AlB4N4P in R3m, +1.5% biaxial strain in (0001), no Poisson relaxation by DFT-PBE => calculated band gap 0.00 eV
ordered Mg0.5Zn0.5O in P3m1, under uniaxial strain of +1% in the [0001] direction by mBJ => calculated band gap 3.33 eV; vs experimental value: Mg0.5Zn0.5O (alloy, P63mc): band gap 4.5 eV (film)
NbTaLi2O6 in C2 by HSE06@PBE => calculated band gap 5.74 eV
zinc-blende CuCl in F-43m, +4.5% uniaxial strain along [110] by GW (G0W0 from PBE) => calculated band gap 1.40 eV; vs experimental value: unstrained CuCl (F-43m): band gap 3.42 eV (single crystal, direct)
FeI2, sheet, -2.4% biaxial strain in its plane by PW91 => calculated band gap 0.00 eV
T2-V5B2Si, under uniaxial strain of +3% in the [110] direction, other dimensions fixed by vdW-DF-cx => calculated band gap 0.00 eV
Mg2Mn3AlS8 in R-3m by DFT-PBEsol => calculated band gap 0.00 eV
MnCrSe2 in P4/mmm by DFT-HSE06 => calculated band gap 0.00 eV
Fe2CoNi in I-4m2 by DFT-PBEsol => calculated band gap 0.00 eV
AlInPAs in R3m by HSE06@PBE => calculated band gap 1.96 eV
Zn3BeS4 in P3m1, under biaxial strain of -2% in the (11-20) plane by DFT-r2SCAN => calculated band gap 3.32 eV
Sn3Mg2O5 in R3m by DFT-r2SCAN => calculated band gap 0.00 eV
CuPt-ordered InGaSb2 in R3m, -1% biaxial strain in the (0001) plane by revTPSS => calculated band gap 0.00 eV; vs experimental value: unstrained Ga0.5In0.5Sb (alloy, F-43m): band gap 0.34 eV
NiPdSi in P3m1, under uniaxial strain of +1.5% in the [1-100] direction, other dimensions fixed by AM05+SOC => calculated band gap 0.00 eV
ordered InSe0.5S0.5 in Pm by DFT (LDA) => calculated band gap 0.43 eV
SnGeSi2P4 in I-4 by DFT-PBEsol => calculated band gap 0.00 eV